DFT results

crystal, symmetry, experiment, functional, volume per atom [Å^3/atom]
Ba2SrGe2, R-3, -, r2SCAN, 37
Al5B3C6, Cm, -, r2SCAN, 12
BaGe2As2, P4_2mc, volume 26.26 Å³/atom (diffraction), r2SCAN, 27
RhBF6, P-1, -, r2SCAN, 12
Ni2WO5, P-1, -, r2SCAN+U, 11
FeOs, P-6m2, -, r2SCAN, 13
In2WN2, P-6m2, -, r2SCAN, 15
CuRu2OI6, Cm, -, r2SCAN+rVV10, 30